Simulation summary

r2SCAN+D3(BJ) run on BaCdSe2O6 in R-3 finished: hole eff. mass (directional harmonic avg.) = 2.663 m_e
DD-RSH-CAM run on HfSn2S6 in P-31m finished: theoretical band-gap energy = 1.78 eV
r2SCAN run on RhIn2 in Fm-3m finished: room-temperature resistivity = 7.9 micro-ohm cm
PBEsol run on YZnGa in P6_3mc finished: density of states within about 0.2 eV of the Fermi energy = 0.177 states/eV per atom, G_H = 65.60 GPa, Hill Young's modulus E_H = 155.8 GPa, stiffness matrix element C11 = 175.7 GPa, stiffness matrix element C12 = 49.01 GPa, stiffness matrix element C13 = 45.15 GPa
PBEsol run on LaScAu2Ga2 in C2/m finished: density of states within about 0.4 eV of the Fermi energy = 0.588 states/eV per atom, highest phonon frequency at q = 0 for the cell used in the calculation = 239.7 cm⁻¹
r2SCAN run on Rb3Ag2I5 in Immm finished: theoretical density = 4.603 g/cm³, mean nearest-neighbour distance = 3.219 Å, unit cell dimension a = 4.593 Å, b lattice parameter = 6.348 Å, mean distance d_avg of the 5 nearest atoms from the Ag site = 2.991 Å
HSE06 run on Ti2PtNiGe2 in R3m finished: wavenumber of the lowest-lying optical phonon at the Brillouin zone centre (negative if imaginary) = 113.4 cm⁻¹
MACE-MPA-0 (machine-learned potential) run on LaCuS2 in P3m1, +1.5% shear deformation between [0001] and [1-100] (remark: without LO-TO splitting) finished: top zone-centre optical mode = 311 cm⁻¹
r2SCAN+D3(BJ) run on ordered ReS0.75Se1.25 in P3m1 (remark: doubtful: a missing or small moment may come from starting with too little spin, or none) finished: wavenumber of the lowest-lying optical phonon at the Brillouin zone centre (negative if imaginary) = 17.29 cm⁻¹
r2SCAN run on Ag2ZnSiO4 in I-4 finished: unit cell dimension a = 4.997 Å, lattice parameter c = 8.269 Å, theoretical density = 6.002 g/cm³, mean nearest-neighbour distance = 1.862 Å
HSE12 run on Sr2CrNbO6 in C2/m (remark: not the ground state; without LO-TO splitting) finished: top zone-centre optical mode = 873 cm⁻¹
SevenNet-0 (machine-learned potential) run on LaSc3O6 in R3 finished: average volume per atom = 13.0 Å^3/atom
r2SCAN run on CsRb3K2As2 in P3m1, at 1 GPa finished: theoretical band-gap energy = 0.40 eV
HSE06 run on LaMo2C2 in I4/mmm finished: average volume per atom = 15.0 Å^3/atom
HSE06 run on GaAl2Sb3 in I-4m2 finished: theoretical minimum direct band gap = 1.398 eV
r2SCAN+rVV10 run on TaMnIrNi in Pmmm finished: net spin moment = 0.69 μB/atom
HSE06 run on CsLaTe2 in R3m finished: average volume per atom = 43.8 Å^3/atom
MACE-MPA-0 (machine-learned potential) run on ordered Ba0.5Sr0.5Au2 in Immm finished: G_H = 14.96 GPa, Hill Young's modulus E_H = 40.35 GPa, isotropic Poisson ratio (VRH) = 0.349, polycrystalline P-wave velocity = 2.542 km s⁻¹, polycrystalline transverse sound velocity = 1.225 km s⁻¹, Debye temperature from elastic wave velocities = 134.8 K
rVV10 run on SbTe2 in C2/m (remark: doubtful: the gap is so narrow that the bands may be crossed or inverted) finished: theoretical minimum direct band gap = 0.147 eV
BEEF-vdW run on NaLiO in Cmmm finished: average volume per atom = 13.1 Å^3/atom
GW (G0W0 from PBEsol) run on B2 CoAl in Pm-3m finished: density of states within about 0.2 eV of the Fermi energy = 0.409 states/eV per atom, average v_F = 2.516 10⁵ m/s
PBEsol run on Cs2KNaOI2 in Immm (remark: doubtful: the cell and its end members may not have kept one structure) finished: excess enthalpy over a mechanical mixture of I4/mmm Cs2K2OI2 and I4/mmm Cs2Na2OI2 = -2.136 meV atom⁻¹
PBEsol run on Ti3S in Cmcm finished: enthalpy of formation = -0.95 eV/atom
HLE17 run on fergusonite LaNbO4, +2.4% (001) biaxial strain, out-of-plane dimension fixed finished: theoretical band-gap energy = 2.78 eV; vs expt.: unstrained LaNbO4 (monoclinic fergusonite, C2/c): band gap = 4.35 eV (powder, UV-vis diffuse reflectance)
GFN1-xTB (tight binding) run on ordered Si0.5Ge0.125Sn0.375 in Pmm2 finished: average volume per atom = 25.7 Å^3/atom
PET-OMAD-S (machine-learned potential) run on InAl2P2Sb in P3m1 finished: stiffness matrix element C44 = 25.99 GPa, isotropic Poisson ratio (VRH) = 0.316, Vickers hardness predicted by an empirical model = 4.079 GPa, polycrystalline P-wave velocity = 5.004 km s⁻¹, polycrystalline transverse sound velocity = 2.598 km s⁻¹, Debye temperature from elastic wave velocities = 298.6 K
r2SCAN+rVV10 run on GeBi4STe6 in P-3m1 (remark: doubtful: two programs disagree under rVV10) finished: lattice parameter c = 24.07 Å
LDA (VWN) run on WFe2Ni in P4/mmm, pressurized to 2.5 GPa finished: net spin moment = 0.37 μB/atom
HSE06 run on Y2Sc in Cmcm, using the La2Sc cell parameters finished: theoretical band-gap energy = 0.00 eV
PBEsol run on SrO2 in Cmcm, uniaxially strained by +2.25% along [001] finished: static dielectric constant ε_0 = 7.6
HSE06 run on MgLaAgP2 in Cm finished: unit cell dimension a = 7.400 Å, b lattice parameter = 4.273 Å, lattice parameter c = 6.971 Å, theoretical density = 5.018 g/cm³, mean nearest-neighbour distance = 2.675 Å, mean Ag–neighbor distance (4 nearest neighbors) = 2.630 Å
r2SCAN run on Ni2HfAs2 in P-3m1 finished: enthalpy of formation = -0.65 eV/atom